Simulation summary

MACE-MPA-0 (machine-learned potential) gives Ga substituting for Ge in V6AlGe (Pm-3) (1 in 4) a ΔE_sub of 0.49 eV.

r2SCAN gives the (110) surface of Hf₃Ni₂Si₄ (C2/m, #12) (10.7 Å thick film) a ⟨dNN⟩ of 2.374 angstrom, a slab thickness between the outermost nuclei of 9.416 angstrom and a smallest interatomic separation of 2.184 angstrom.

optB88-vdW gives Ta_Al (4-fold site) in Ca₂Al₂O₅ (Ima2, #46) (1 of 8 replaced) a computed widest gap in the density of states around EF of 1.899 eV and a computed HOMO-LUMO gap of 1.743 eV.

PBEsol predicts that Ni₃AgCo₂Sn₂ (Pm, #6) has a magnetic moment of 0.28 μB/atom.

r2SCAN+D3(BJ)-ATM predicts that the (010) surface of Sc₆SiSe₅ (C2/m, #12) (17.2 Å thick film) has an electron work function of 2.92 eV.

r2SCAN+rVV10 gives the (001) surface of KGaSe2 (C2/c) (10.7 Å film) a surface formation energy of 0.43 J/m^2.

HISS predicts that RhPt₂Zn (R3̄m, #166) has a DOS near EF (about ±0.2 eV) of 0.361 states/eV per atom, a spin polarization near the Fermi level of -32.36 % and a largest local magnetic moment (spin contribution) of 1.370 μ_B.

LDA predicts that the (100) surface of K₂NaNbSe₄ (I4̄2m, #121) (4.0 Å thick film) has a computed smallest direct gap of 1.788 eV.

HISS gives the (110) surface of YScIrNi (F4̄3m, #216) (4.6 Å thick film) (remark: doubtful: it includes the strain energy of another functional's geometry) a surface formation energy of 1.26 J/m^2.

HISS+SOC gives the (112̄0) surface of InGa₃P₃Sb (P3m1, #156) (6.0 Å thick film) (remark: doubtful: it includes the strain energy of another functional's geometry) a surface formation energy of 0.66 J/m^2.

HSE12s predicts that the (100) surface of orthorhombic gersdorffite (NiAsS) (11.2 Å thick film) (remark: doubtful: it includes the strain energy of another functional's geometry) has a surface formation energy of 0.20 J/m^2.

PBEsol predicts that Al substituting for Ge (site 2 of 2) in V12SnGe3 (Pmmm) (1 in 6) has a DOS near EF (about ±0.4 eV) of 1.248 states/eV per atom.

r2SCAN+rVV10+SOC gives the (001) surface of YGeBi (Cmcm) (8.3 Å film) an electron work function of 3.75 eV.

rev-vdW-DF2 predicts that V_Pt⁰ (next to 4 Pd and 8 Pt) in Pt₆PdSn (P4/mmm, #123) (calculated in a cell of 32 atoms) has a DOS near EF (about ±0.4 eV) of 1.057 states/eV per atom.

PBEsol gives the (110) surface of MnFe₂Ni₃ (C2/m, #12) (9.3 Å thick film) (remark: doubtful: the cells may be in different spin or electronic states, so their differences needn't come from the stated change) a magnetic moment of 1.10 μB/atom.

HSE06 gives P_S in Cd₃STe₂ (P3m1, #156) (1 of 4 replaced) a computed widest gap in the density of states around EF of 1.203 eV and a computed HOMO-LUMO gap of 0.000 eV.

r2SCAN+SOC gives a neutral B vacancy in Hf3B2Bi (P63/mmc) (36-atom cell, from the pure elements) (remark: doubtful: it includes the strain energy of another functional's geometry) a defect formation energy of 1.71 eV.

LDA gives Cᵢ⁰ in Hf₂Pt₉Pd (P4/mmm, #123) (24-atom cell, μi = μi(pure element)) (remark: doubtful: it includes the strain energy of another functional's geometry) a defect formation energy of 0.68 eV.

N12 predicts that Y5AuCu4 (P4/mmm) (remark: doubtful: it includes the strain energy of another functional's geometry) has a ΔHf of -0.28 eV per atom.

HSE06 predicts that a neutral Mn vacancy in MnFe3Ni4 (P2/m) (32-atom cell, from the pure elements) (remark: doubtful: it includes the strain energy of another functional's geometry) has a defect formation energy of 0.35 eV.

r2SCAN predicts that V_Ti⁰ in Ti₃Cu₄Si₂ (P6̄2m, #189) (calculated in a cell of 27 atoms) has a DOS near EF (about ±0.4 eV) of 0.530 states/eV per atom.

LDA predicts that the (101) surface of Ti₄Pd₄Au₃ (I4/mmm, #139) (9.9 Å thick film) (remark: doubtful: it includes the strain energy of another functional's geometry) has a surface formation energy of 2.61 J/m^2.

HSE06 predicts that Te_Ga⁰ (site 5 of 5) in a sheet of InGa₅Te₃Se₃ (calculated in a cell of 36 atoms) has a computed widest gap in the density of states around EF of 1.235 eV and a computed HOMO-LUMO gap of 0.000 eV.

PBEsol gives VNi3 (P63/mmc) (remark: without LO-TO splitting) a highest-frequency Γ mode without LO–TO splitting of 307 cm⁻¹.

vdW-DF3-opt1 predicts that SrPbTe₂ (P3̄1m, #162) (remark: doubtful: it includes the strain energy of another functional's geometry) has a mixing energy relative to SrTe and PbTe in the P63/mmc structure of -0.251 meV atom⁻¹.

As measured, CoSe2 (Pa-3) has a volume of 16.76 Å³/atom (diffraction). SevenNet-0 (machine-learned potential) predicts that cubic CoSe2 (Pa-3) has an atomic volume of 16.7 Å3/atom.

In experiments on undoped K2Bi8Se13 (β, P21/m), the band gap is 0.59 eV (298 K). PBEsol gives I_Se (site 4 of 7) in K₂Bi₈Se₁₃ (P1̄, #2) (1 of 26 replaced) a computed widest gap in the density of states around EF of 0.659 eV and a computed HOMO-LUMO gap of 0.000 eV.

PBEsol gives Au₈CuIn₂ (Immm, #71) an atomic volume of 18.0 Å3/atom.

HSE06 gives Si_In (site 1 of 3) in In₃Ga₃B₂As₈ (Pm, #6) (1 of 6 replaced) (remark: doubtful: it includes the strain energy of another functional's geometry) a ΔE_sub of 1.12 eV.

r2SCAN+rVV10 gives Mo_Mn in MnFeAs (F4̄3m, #216) (1 of 8 replaced) (remark: doubtful) a ΔE_sub of -0.50 eV.

MEAM (force field) predicts that the (101̄0) surface of Mn₃Ni (P6₃/mmc, #194) (4.3 Å thick film) has a surface formation energy of 1.53 J/m^2.

SCAN gives Ag₃Au₃O₄ (R3̄m, #166) a DOS near EF (about ±0.4 eV) of 0.476 states/eV per atom.